First-principles data

According to VASP (r²SCAN) with the Fermi model, 55 nm of Si with 3×10²⁰ cm⁻³ As on 5×10¹⁸ cm⁻³ B, after 0.005 s at 1250 °C with 5 times the interstitials has a junction movement during drive-in of 8.60 nm, a sheet resistance R$_{sq}$ of 106 Ω/sq, a doping profile steepness at the junction of 1.74 nm/decade and an active surface doping concentration of 22.2 10¹⁹ cm⁻³.

According to DFT (r2SCAN), the v$_{Zn}^{0}$ defect in Pt$_{5}$Cu$_{3}$Zn$_{2}$ [R-3m] has a net magnetic moment of the vacancy supercell relative to the pristine supercell of 0.00 μB.

According to r²SCAN+rVV10, the (100) surface of K3Al2As3 [F-43m] has a γ$_{surf}$ of 0.2 J m-2.

At the hybrid DFT (HSE06) level, Sc2SiI2 [R-3m] shows a calculated VBM–CBM gap of 0.3 eV.

According to RPBE, a (111) slab of ThRe2B2 [#70] (remark: on (111), with the saddle 0.29 eV below the gas) has a dissociative adsorption barrier of gas-phase N$_{2}$ (RPBE) of 0.00 eV.

At the r²SCAN+rVV10 level, the ordered GeTe$_{0.5}$S$_{1.5}$(100) surface [C2] shows a γ$_{surf}$ of 0.6 J m-2.

According to DFT (r2SCAN), the (0001) surface of Ca4Al3Si3 [P-3m1] (another cut) has an electron work function of 3.1 eV.

According to DFT (r2SCAN), TmCu2Si2 [#139] has a density of 7.70 g/cc, an E$_{compound}$ − E$_{competing}$ phases of -95 meV atom⁻¹ and an electronic density of states at the Fermi level N(E$_{F}$) of 0.20 per eV per atom.

According to DFT (r2SCAN), Zr$_{6}$Au$_{2}$O [P2$_{1}$/c] has a magnetic moment per atom of 0.0 Bohr magnetons per atom.

According to DFT-PBEsol, Ti on 3-plane AlP on Si(110) has a midgap state density (log10) of 13.58 per eV and cm² and a work of separation (WoS) of 2.06 J m-2.

At the r²SCAN+rVV10 level, chalcopyrite CuGaS2 [I-42d] shows an average volume per atom of 18 Å³ per atom. Measurements on CuGaS2 (I-42d) find a volume of 18.75 Å³/atom (diffraction).

According to DFT (r2SCAN), the (0001) surface of BaTh2N3 [P-3m1] (another cut) has a γ$_{surf}$ of 1.0 J m-2.

According to DFT (r2SCAN), the Lu$_{2}$OsIr(110) surface [Fm-3m] has a γ$_{surf}$ of 2.1 J m-2.

At the DFT (r2SCAN) level, Li2PO2N [Aem2] shows a magnetic moment per atom of 0.0 Bohr magnetons per atom.

At the VASP (PBEsol) level, a crystal of GaP with zinc doping of 10^17.45 per cm³, thermally annealed at 550 °C following 1000 °C growth at anion share 0.8 under hydrogen at 10^−1 bar shows a log₁₀(p/cm⁻³) of 17.40, a log₁₀(compensating charge density/cm⁻³) of 15.34 and a dopant supersaturation of -1.13 eV.

According to our DFT code (r²SCAN), 4H-SiC, doped with 10^20.2 cm⁻³ Al, grown at 2100 °C with anion share 1 (remark: in holes, at the solubility limit) has a log10 of the doping limit in cm⁻³ of 20.57.

At the DFT code (PBE) level, Ir/Rh/Pt(111) at +2% strain shows a d-band center of -2.07 eV, a lowest energy of exchange with the subsurface layer of 0.02 eV, an energy of adsorbed OH above the scaling-relation value of 0.12 eV and an oxygen reduction overpotential of 1.25 V.

According to VASP (PBEsol), SnS containing 10^19 Na atoms/cm³, grown at 400 °C and anion richness 1 (0 = anion-poor, 1 = anion-rich) (remark: an upper limit) has a log₁₀(compensating charge density/cm⁻³) of 12.

At the VASP (PBE, half hole) level, the CH$_{2}$-bridged silicon dimer with NC (left) and F (right) terminations at +1.5% strain shows a N 1s BE shift of -1.08 eV and a right-atom Si 2p core level shift of 1.16 eV.

According to rev-vdW-DF2, BiTeI$_{6}$ [R3] has a heat of formation of -0.2 eV per atom.

According to DFT-PBE, Cu3Au-type PdCu$_{3}$ has a calculated VBM–CBM gap of 0.0 eV. In experiments on PdCu3 (Fm-3m), the band gap is 0 eV (a metal, no gap).

According to DFT (r2SCAN), Y$_{2}$Ni$_{6}$In [I4$_{1}$/amd] has a magnetic moment per atom of 0.0 Bohr magnetons per atom.

According to VASP (PBEsol with hybrid band edges), diamond (C) doped with boron to 10^18.25 cm⁻³ at a growth temperature of 1410 °C (remark: in holes, at the solubility limit) has a log10 of the doping limit in cm⁻³ of 16.84.

At the DFT-PBE level, the L12 Pt$_{3}$Al(111) surface shows a γ$_{surf}$ of 1.6 J m-2.